Calculated properties

K₃HI₂ [Pnma]; r2SCAN+rVV10; bulk modulus: 13 GPa
manganosite (MnO); r²SCAN; bulk modulus: 165 GPa; vs observed: bulk modulus = 152.1 GPa (manganosite, single crystal, 298 K, adiabatic)
CaFe₂WSb(PO₄)₆ [P1]; r2SCAN+U; bulk modulus: 67 GPa
CoFeV₅N₇ [P3m1]; r²SCAN; bulk modulus: 290 GPa
Sr2Si5N8 [Pmn21]; r²SCAN; bulk modulus: 169 GPa
BiTeO4 [Cc]; r²SCAN; bulk modulus: 81 GPa
rhombohedral BiFeO3 [R3c]; r²SCAN; bulk modulus: 109 GPa; vs observed: bulk modulus = 100 GPa (powder, synchrotron XRD in a diamond anvil cell at room temperature)
Ag2ZnF4 [Pbam]; PBEsol; bulk modulus: 74 GPa
Sc₃Co₃Al₂Te [P4/nmm]; PBEsol; bulk modulus: 102 GPa
HfNb₅C₆ [C2/m]; r²SCAN; bulk modulus: 301 GPa
Na₂TiO₃ [Cmc2₁]; PBEsol; bulk modulus: 46 GPa
NiCr₂O₇ [P2₁]; r2SCAN+U; bulk modulus: 33 GPa
Ca₂ScSi₂ [P4/mbm]; r²SCAN; bulk modulus: 61 GPa
Bi2Cd3OF10 [Pm]; r2SCAN+rVV10; bulk modulus: 95 GPa
FeCo₃B₂ [Fmm2]; r²SCAN; bulk modulus: 272 GPa
CsGaO₂ [I4̄2d]; r2SCAN+rVV10; bulk modulus: 77 GPa